{"formula": "rhombohedral CdGa4As4S", "sg": "R3m, No. 160", "xc": "DFT (r2SCAN)", "hydrostatic pressure coefficient of the energy gap [meV/GPa]": 98.4, "computed ∂Eg/∂(ln V) [eV]": -6.85, "computed direct band gap deformation potential ∂Eg,dir/∂ln V [eV]": -6.85, "bulk modulus B [GPa]": 69.6}
{"formula": "BaAg2HfF8", "sg": "P2/m", "xc": "DFT (r2SCAN)", "hydrostatic pressure coefficient of the energy gap [meV/GPa]": 3.4, "computed ∂Eg/∂(ln V) [eV]": -0.12, "computed direct band gap deformation potential ∂Eg,dir/∂ln V [eV]": -0.15, "bulk modulus B [GPa]": 34.3}
{"formula": "monoclinic C9H7ClN2S2", "sg": "P2_1, No. 4", "xc": "r²SCAN+rVV10", "hydrostatic pressure coefficient of the energy gap [meV/GPa]": -92.2, "computed ∂Eg/∂(ln V) [eV]": 0.97, "computed direct band gap deformation potential ∂Eg,dir/∂ln V [eV]": 0.99, "bulk modulus B [GPa]": 10.5}
{"formula": "hexagonal WSi2", "sg": "P6_222, No. 180", "xc": "DFT (r2SCAN)", "hydrostatic pressure coefficient of the energy gap [meV/GPa]": -0.8, "computed ∂Eg/∂(ln V) [eV]": 0.19, "computed direct band gap deformation potential ∂Eg,dir/∂ln V [eV]": -1.05, "bulk modulus B [GPa]": 237, "expt.": "WSi2 (I4/mmm): bulk modulus 222 GPa"}
{"formula": "monoclinic Y2ScCrS6", "sg": "P2_1/c, No. 14", "xc": "DFT (r2SCAN)", "hydrostatic pressure coefficient of the energy gap [meV/GPa]": -1.7, "computed ∂Eg/∂(ln V) [eV]": 0.14, "computed direct band gap deformation potential ∂Eg,dir/∂ln V [eV]": 0.14, "logarithmic derivative of the magnetic moment with respect to volume": 0.29, "bulk modulus B [GPa]": 84.5}
{"formula": "orthorhombic MoO3", "sg": "Pnma, No. 62", "xc": "DFT (r2SCAN)", "hydrostatic pressure coefficient of the energy gap [meV/GPa]": 57.9, "computed ∂Eg/∂(ln V) [eV]": -2.30, "computed direct band gap deformation potential ∂Eg,dir/∂ln V [eV]": -2.30, "bulk modulus B [GPa]": 39.7}
{"formula": "half-Heusler NdPdBi", "xc": "r²SCAN+rVV10", "remark": "4f levels left out", "hydrostatic pressure coefficient of the energy gap [meV/GPa]": 4.2, "computed ∂Eg/∂(ln V) [eV]": -0.35, "computed direct band gap deformation potential ∂Eg,dir/∂ln V [eV]": -6.78, "bulk modulus B [GPa]": 85.3}
{"formula": "orthorhombic CuInZrSe2S", "sg": "Cmcm, No. 63", "xc": "DFT (r2SCAN)", "hydrostatic pressure coefficient of the energy gap [meV/GPa]": -153, "computed ∂Eg/∂(ln V) [eV]": 5.94, "computed direct band gap deformation potential ∂Eg,dir/∂ln V [eV]": 5.94, "bulk modulus B [GPa]": 38.8}
{"formula": "PbWO3(SeO3)", "sg": "P-1", "xc": "DFT (r2SCAN)", "hydrostatic pressure coefficient of the energy gap [meV/GPa]": -80.5, "computed ∂Eg/∂(ln V) [eV]": 3.90, "computed direct band gap deformation potential ∂Eg,dir/∂ln V [eV]": 4.10, "bulk modulus B [GPa]": 48.4}
{"formula": "Ho(OH)3", "sg": "P63/m", "xc": "DFT (r2SCAN)", "remark": "4f levels left out", "hydrostatic pressure coefficient of the energy gap [meV/GPa]": 28.5, "computed ∂Eg/∂(ln V) [eV]": -2.43, "computed direct band gap deformation potential ∂Eg,dir/∂ln V [eV]": -2.43, "bulk modulus B [GPa]": 85.3}
{"formula": "C14H22O8P2S2", "sg": "P-1", "xc": "r²SCAN+rVV10", "hydrostatic pressure coefficient of the energy gap [meV/GPa]": -90.1, "computed ∂Eg/∂(ln V) [eV]": 1.17, "computed direct band gap deformation potential ∂Eg,dir/∂ln V [eV]": 0.64, "bulk modulus B [GPa]": 13.0}
{"formula": "trigonal ZnCo2F6", "sg": "P-31m, No. 162", "xc": "r²SCAN+U", "hydrostatic pressure coefficient of the energy gap [meV/GPa]": 28.1, "computed ∂Eg/∂(ln V) [eV]": -3.02, "computed direct band gap deformation potential ∂Eg,dir/∂ln V [eV]": -3.02, "logarithmic derivative of the magnetic moment with respect to volume": 0.00, "bulk modulus B [GPa]": 107}
{"formula": "monoclinic Sn8O5(PO4)2", "sg": "C2/m, No. 12", "xc": "DFT (r2SCAN)", "hydrostatic pressure coefficient of the energy gap [meV/GPa]": 41.1, "computed ∂Eg/∂(ln V) [eV]": -1.11, "computed direct band gap deformation potential ∂Eg,dir/∂ln V [eV]": 0.08, "bulk modulus B [GPa]": 26.9}
{"formula": "SrB5O7F3", "sg": "Cmc21", "xc": "DFT (r2SCAN)", "hydrostatic pressure coefficient of the energy gap [meV/GPa]": 134, "computed ∂Eg/∂(ln V) [eV]": -4.69, "computed direct band gap deformation potential ∂Eg,dir/∂ln V [eV]": -4.69, "bulk modulus B [GPa]": 34.9}
{"formula": "monoclinic C7H10N2O5", "sg": "P2_1, No. 4", "xc": "r²SCAN+rVV10", "hydrostatic pressure coefficient of the energy gap [meV/GPa]": -73.9, "computed ∂Eg/∂(ln V) [eV]": 1.43, "computed direct band gap deformation potential ∂Eg,dir/∂ln V [eV]": 0.95, "bulk modulus B [GPa]": 19.4}
{"formula": "monoclinic SrV4O8", "sg": "C2/m, No. 12", "xc": "r²SCAN+U", "hydrostatic pressure coefficient of the energy gap [meV/GPa]": -27.4, "computed ∂Eg/∂(ln V) [eV]": 2.16, "computed direct band gap deformation potential ∂Eg,dir/∂ln V [eV]": 1.67, "logarithmic derivative of the magnetic moment with respect to volume": 0.04, "bulk modulus B [GPa]": 78.7}
{"formula": "monoclinic C32H20Co2N2O8", "sg": "C2/m, No. 12", "xc": "r²SCAN+rVV10", "hydrostatic pressure coefficient of the energy gap [meV/GPa]": -26.1, "computed ∂Eg/∂(ln V) [eV]": 0.45, "computed direct band gap deformation potential ∂Eg,dir/∂ln V [eV]": 0.41, "bulk modulus B [GPa]": 17.1}
{"formula": "orthorhombic La2CuScS5", "sg": "Cmc2_1, No. 36", "xc": "DFT (r2SCAN)", "hydrostatic pressure coefficient of the energy gap [meV/GPa]": -9.9, "computed ∂Eg/∂(ln V) [eV]": 0.81, "computed direct band gap deformation potential ∂Eg,dir/∂ln V [eV]": 0.97, "bulk modulus B [GPa]": 81.7}
{"formula": "tetragonal Zr2FePdBi2", "sg": "I-42d, No. 122", "xc": "DFT (r2SCAN)", "hydrostatic pressure coefficient of the energy gap [meV/GPa]": 5.5, "computed ∂Eg/∂(ln V) [eV]": -0.68, "computed direct band gap deformation potential ∂Eg,dir/∂ln V [eV]": -1.29, "bulk modulus B [GPa]": 124}
{"formula": "orthorhombic Ba5Nb2O10", "sg": "Cmc2_1, No. 36", "xc": "DFT (r2SCAN)", "hydrostatic pressure coefficient of the energy gap [meV/GPa]": -52.9, "computed ∂Eg/∂(ln V) [eV]": 3.66, "computed direct band gap deformation potential ∂Eg,dir/∂ln V [eV]": 3.10, "bulk modulus B [GPa]": 69.2}
{"formula": "monoclinic CuSe2Cl", "sg": "P2_1/c, No. 14", "xc": "r²SCAN+rVV10", "hydrostatic pressure coefficient of the energy gap [meV/GPa]": -69.5, "computed ∂Eg/∂(ln V) [eV]": 1.47, "computed direct band gap deformation potential ∂Eg,dir/∂ln V [eV]": 0.46, "bulk modulus B [GPa]": 21.2}
{"formula": "monoclinic NaVCl4", "sg": "C2/c, No. 15", "xc": "r²SCAN+U+rVV10", "hydrostatic pressure coefficient of the energy gap [meV/GPa]": -96.5, "computed ∂Eg/∂(ln V) [eV]": 0.92, "computed direct band gap deformation potential ∂Eg,dir/∂ln V [eV]": 0.94, "logarithmic derivative of the magnetic moment with respect to volume": 0.01, "bulk modulus B [GPa]": 9.6}
{"formula": "triclinic Ba5Hf2N6", "sg": "P-1, No. 2", "xc": "DFT (r2SCAN)", "hydrostatic pressure coefficient of the energy gap [meV/GPa]": 62.2, "computed ∂Eg/∂(ln V) [eV]": -3.85, "computed direct band gap deformation potential ∂Eg,dir/∂ln V [eV]": -3.89, "bulk modulus B [GPa]": 61.8}
{"formula": "Lu7YO12", "sg": "I212121", "xc": "DFT (r2SCAN)", "hydrostatic pressure coefficient of the energy gap [meV/GPa]": 14.3, "computed ∂Eg/∂(ln V) [eV]": -2.30, "computed direct band gap deformation potential ∂Eg,dir/∂ln V [eV]": -2.30, "bulk modulus B [GPa]": 161}
{"formula": "tetragonal PrOI", "sg": "P4/nmm, No. 129", "xc": "r²SCAN+rVV10", "remark": "4f levels left out", "hydrostatic pressure coefficient of the energy gap [meV/GPa]": -15.5, "computed ∂Eg/∂(ln V) [eV]": 0.39, "computed direct band gap deformation potential ∂Eg,dir/∂ln V [eV]": 3.03, "bulk modulus B [GPa]": 24.9}
{"formula": "cubic Cs3Co(NO2)6", "sg": "Fm-3, No. 202", "xc": "r²SCAN+U", "hydrostatic pressure coefficient of the energy gap [meV/GPa]": -57.8, "computed ∂Eg/∂(ln V) [eV]": 1.18, "computed direct band gap deformation potential ∂Eg,dir/∂ln V [eV]": 1.17, "bulk modulus B [GPa]": 20.4}
{"formula": "SrCuSF", "sg": "P4/nmm", "xc": "DFT (r2SCAN)", "hydrostatic pressure coefficient of the energy gap [meV/GPa]": 73.8, "computed ∂Eg/∂(ln V) [eV]": -5.47, "computed direct band gap deformation potential ∂Eg,dir/∂ln V [eV]": -5.47, "bulk modulus B [GPa]": 74.1}
{"formula": "monoclinic CaV4S8", "sg": "Cm, No. 8", "xc": "DFT (r2SCAN)", "hydrostatic pressure coefficient of the energy gap [meV/GPa]": -33.7, "computed ∂Eg/∂(ln V) [eV]": 1.44, "computed direct band gap deformation potential ∂Eg,dir/∂ln V [eV]": 0.93, "logarithmic derivative of the magnetic moment with respect to volume": 0.27, "bulk modulus B [GPa]": 42.6}
{"formula": "ZnScInTe3", "sg": "Pnma", "xc": "r²SCAN+rVV10", "hydrostatic pressure coefficient of the energy gap [meV/GPa]": -126, "computed ∂Eg/∂(ln V) [eV]": 3.58, "computed direct band gap deformation potential ∂Eg,dir/∂ln V [eV]": 2.42, "bulk modulus B [GPa]": 28.4}
{"formula": "trigonal NaInF4", "sg": "P3_1, No. 144", "xc": "DFT (r2SCAN)", "hydrostatic pressure coefficient of the energy gap [meV/GPa]": 22.3, "computed ∂Eg/∂(ln V) [eV]": -1.27, "computed direct band gap deformation potential ∂Eg,dir/∂ln V [eV]": -1.27, "bulk modulus B [GPa]": 57.1}
{"formula": "Na3GaB4O9", "sg": "P21/m", "xc": "DFT (r2SCAN)", "hydrostatic pressure coefficient of the energy gap [meV/GPa]": 78.7, "computed ∂Eg/∂(ln V) [eV]": -4.77, "computed direct band gap deformation potential ∂Eg,dir/∂ln V [eV]": -4.77, "bulk modulus B [GPa]": 60.6}
{"formula": "Lu2O3", "sg": "Ia-3", "xc": "DFT (r2SCAN)", "hydrostatic pressure coefficient of the energy gap [meV/GPa]": 14.6, "computed ∂Eg/∂(ln V) [eV]": -2.40, "computed direct band gap deformation potential ∂Eg,dir/∂ln V [eV]": -2.40, "bulk modulus B [GPa]": 164, "expt.": "bulk modulus 161 GPa (powder, sonic resonance)"}